- Ba3LaO4 [R-3m], spin-orbit: if heavy: phonons alone in r2SCAN, at 300 K phonon-limited electrical resistivity at 300 K (r2SCAN, including any spin-orbit correction) 52.46 micro-ohm cm, electron MFP at 300 K (r²SCAN, incl. SOC correction if any) 5.8 nm
- trigonal ordered Mg0.2Zn0.8Te [P3m1, trigonal]: Boltzmann equation in r2SCAN+rVV10 lattice thermal conductivity anisotropy ratio κ_max/κ_min at 300 K (BTE, r2SCAN) 1.65, lattice thermal conductivity along the least conductive direction at 300 K (BTE, r2SCAN) 7.53 W/m·K, r2SCAN BTE mode-averaged phonon linewidth normalized by frequency at 300 K 1.03 %, average lattice thermal conductivity at 300 K from the Boltzmann transport equation with r2SCAN 10.79 W/m·K
- hexagonal Y2Fe5Ni3B2 [P6mm, hexagonal]: DFT (r2SCAN) shear modulus 86 GPa, tensile modulus 218 GPa
- orthorhombic Ca3Rh2Bi3 [Cmcm, orthorhombic]: Meep, on r2SCAN+rVV10 dense-line contrast of the mask 95.0 %, mask ΔBF between two pitches 7.4 nm
- monoclinic ordered Hf0.5Zr0.5Se0.5S2.5 [Pm, monoclinic]: rev-vdW-DF2 heat of formation -1.27 eV atom⁻¹
- tetragonal Th2Cu2Sn [P4/mbm, tetragonal]: DFT (r2SCAN) volumetric mass density 10.35 g cm⁻³, energy above the lowest-energy combination of other phases 17 meV/atom, cohesive energy Ec 4.95 eV atom⁻¹, DOS at the Fermi level 0.74 per eV per atom
- Na6MgO4 [P63mc]: r2SCAN+rVV10 shear modulus 32 GPa, tensile modulus 82 GPa
- cubic UMn(311) [Fd-3m, cubic]: DFT (r2SCAN) surface energy 2.15 J m⁻²
- Ca2FeIrO6 double perovskite(001): DFT (r2SCAN) surface energy 1.34 J m⁻²
- InNb3O9 [Cc]: DD-r2SCANH with spin-orbit coupling minimum direct energy gap less the fundamental gap with the dielectric-dependent hybrid DD-r²SCANH 0.00 eV
- orthorhombic SmNbB4(131) [Cmmm, orthorhombic]: DFT (r2SCAN) surface energy 2.11 J m⁻²
- hexagonal CuSCN [P63mc, hexagonal]: hybrid DFT (HSE06) heat of formation 0.13 eV atom⁻¹
- triclinic Sr2Ga2TaSbO10 [P-1, triclinic]: r2SCAN with the gap of HSE06, with independent particles film extinction coefficient at 193 nm 0.40, index of refraction of the film at 193 nm 2.52
- tetragonal FeTiTaO6(110) [P42nm, tetragonal]: r2SCAN+U ionization potential (IP) 7.61 eV
- K2C2O4 [Pbam]: DFT (r2SCAN) shear modulus 12 GPa, tensile modulus 32 GPa
- tetragonal ordered PbZr0.5Ti0.5O3 [P4mm, tetragonal]: PBE0, of the electrons alone, at long wavelengths optical birefringence 0.046, refractive index n 2.304 [measured: PbZr0.5Ti0.5O3 (alloy, P4mm): refractive index = 2.54 (film, ellipsometry at 633 nm)]
- rhombohedral ZnInAsSe [R3m, rhombohedral]: r2SCAN+rVV10 volumetric mass density 5.44 g cm⁻³, energy above the lowest-energy combination of other phases 49 meV/atom, cohesive energy Ec 3.07 eV atom⁻¹
- monoclinic Co5Rh [Cm, monoclinic]: DFT-PBEsol calculated energy band gap 0.00 eV
- orthorhombic Na2SiO3 [Cmc21, orthorhombic]: DFT (r2SCAN) magnetic moment per atom 0.00 μB per atom
- tetragonal RaCaCu2O4 [P4/mmm, tetragonal]: r2SCAN+U phonon mean free path at 50% cumulative lattice thermal conductivity at 300 K (BTE, r2SCAN+U) 8.0 nm, r2SCAN+U BTE 4ph share of heat-carrying phonon scattering at T = 300 K 8.8 %, ratio of polycrystalline (50 nm grains) to single-crystal lattice thermal conductivity at 300 K in r2SCAN+U 72.7 %
- hexagonal Zr6OsSb2 [P-62m, hexagonal]: DFT (r2SCAN) magnetic moment per atom 0.00 μB per atom
- Mg2NbN3 [C2/m]: DFT (r2SCAN) heat of formation -1.22 eV atom⁻¹
- Ti3MnFe2Co2 [R-3m]: DFT (r2SCAN) magnetic moment per atom 0.65 μB per atom
- In2AlBi3 [I-4m2]: r2SCAN+rVV10 Λ at κ_cum/κL = 0.5 (r2SCAN phonon BTE, 300 K) 105.3 nm, four-phonon contribution to the total scattering rate of heat-carrying phonons at 300 K (dispersion-corrected r2SCAN) 41.8 %